formula  space group  system  method  result  experimental value
SiS2F12  R-3, no. 148  (0001) surface plane  r2SCAN+rVV10  E_vac − E_VBM 7.93 eV  -
rhombohedral BN  -  -  HSE06  calculated direct band gap 6.11 eV  BN (hexagonal (layered), P63/mmc): smallest direct gap 6.42 eV (film, 300 K, photocurrent excitation spectroscopy)
Cu2ZnS6  Pnnm, no. 58  (0 1 0) surface plane  r2SCAN+rVV10  surface energy per unit area 0.47 J/m^2  -
(SF3)(BF4)  P21/m, no. 11  -  r2SCAN+rVV10  net magnetic moment μ 0.00 μB per atom  -
Sr2Bi2O5  Pnma, no. 62  -  HSE06  mean atomic volume 19.2 A^3/atom  -
NdPdSb2  P4/nmm, no. 129  -  r²SCAN  formation energy per atom -0.93 eV atom⁻¹  -
VWO4  P-1, no. 2  -  HSE06, on the structure from r2SCAN+U, of the electrons alone, at long wavelengths  n (HSE06) 2.554; HSE06 birefringence 0.222  -
ScMn2Pd9  P4/mmm, no. 123  -  r²SCAN  net magnetic moment μ 0.00 μB per atom  -